Simulation summary

digallium pentatelluride [I4/m]
functional: HISS
theoretical widest band gap in the vicinity of the Fermi level: 1.772 eV
theoretical ε(lowest unoccupied) − ε(highest occupied): 1.772 eV
lab value: Ga2Te5 (I4/m): smallest direct gap 1.36 eV (film, optical absorption corrected for scattering)